{"formula": "Cu₂Au", "sg": "Cmcm", "xc": "r²SCAN", "average DOS within approximately ±0.2 eV of the Fermi level [states/eV per atom]": 0.305, "orientationally averaged unscreened plasma frequency [eV]": 8.002, "bulk resistivity × MFP, directional mean [10⁻¹⁶ Ω m²]": 8.303}
{"formula": "WNi₂Pd₂", "sg": "Cm", "xc": "rMS-RPBEl", "average DOS within approximately ±0.4 eV of the Fermi level [states/eV per atom]": 0.894, "E_mix (ref. WPd₄ and WNi₄, both I4/m) [meV per atom]": 48.86}
{"formula": "InBr", "sg": "Cmcm", "xc": "TASK", "computed band gap [eV]": 2.60, "experimental value": "band gap = 2.13 eV (an indirect exciton gap, at 2 K, by wavelength-modulated absorption, on a single crystal)"}
{"formula": "YSeF", "sg": "P4/nmm", "xc": "r²SCAN", "remark": "doubtful", "hole conductivity effective mass (directional harmonic mean) [m0]": 0.529}
{"formula": "TeSe", "sg": "C2", "xc": "PET-OMAD-S (machine-learned potential)", "bulk modulus K [GPa]": 29}
{"formula": "Pt₈Cu", "sg": "I4/mmm", "xc": "r²SCAN", "remark": "without LO-TO splitting", "highest optical phonon frequency at Γ [1/cm]": 185}
{"formula": "Ti₃Co₂Ga", "sg": "P4/mmm", "xc": "MACE-MPA-0 (machine-learned potential)", "bulk modulus K [GPa]": 145}
{"formula": "Ca₂PdZnP₂", "sg": "P6̄m2", "xc": "r²SCAN", "V/N [A^3/atom]": 20.1}